With DFT-LDA, we obtain for a free-standing 2D crystal of InSe (remark: without LO-TO splitting) a highest zone-center phonon frequency of 235 cm-1.

With GFN1-xTB (tight binding), we obtain for WMo2S6 (space group #156) (under uniaxial strain of +2% in the [11-20] direction) (remark: doubtful: it relaxed to a cell whose proportions differ from the given one's by over 8%) a calculated smallest direct gap of 0.987 eV.

With DFT (PBEsol), we obtain for a free-standing 2D crystal of SnPtS4 a mean in-plane Young's modulus of the sheet of 79.72 N/m.

Calculations on Te2MoO9 (space group #65) (lattice fixed to that of W2MoO9) with DFT (PBEsol) (remark: doubtful: the gap is so narrow that the bands may be crossed or inverted) yield a calculated band gap of 0.11 eV.

With MACE-MPA-0 (machine-learned potential), we obtain for KLaSiS4 (space group #11) (under uniaxial strain of -1.5% in the [100] direction, other dimensions fixed) an energy relative to the unstrained cell of 1.053 meV/atom and a uniaxial stress, positive in tension of -0.846 GPa.

Calculations on wurtzite AlAs (space group #186) (+3% biaxial strain parallel to (0001)) with PBEsol+D3(BJ) yield a calculated band gap of 1.08 eV. When unstrained AlAs (F-43m) is measured, the band gap is 2.16 eV.

With hybrid DFT (HSE06), we obtain for NaCl (space group #194) a calculated smallest direct gap of 6.055 eV. When NaCl (Fm-3m) is measured, the band gap is 8.5 eV.

Calculations on ordered Hf0.8Ti0.2C (space group #71) with DFT-LDA yield a density of states within about 0.2 eV of the Fermi level of 0.146 states/eV per atom.

Calculations on ordered Sc0.8Ga0.2N (space group #139) (lattice fixed to that of Sc4InN5) with HSE06+D3(BJ)-ATM yield a calculated band gap of 1.29 eV.

Calculations on ordered W0.5Mo0.5SiC2 (space group #156) (-0.5% biaxial strain parallel to (0001)) with PET-OMAD-S (machine-learned potential) yield a volume of 11.4 Å³/atom.

With DFT-LDA, we obtain for MnNiAl2 (space group #123) a density of 5.912 g/cm³, a mean distance to the nearest neighbour of 2.470 Å, a lattice constant a of 2.767 Å, a lattice constant c of 6.150 Å and a mean distance from the Al site to its 12 nearest neighbours of 2.581 Å.

With DFT (PBE), we obtain for ordered Cd0.8Zn0.2S (space group #44) a volume of 24.7 Å³/atom.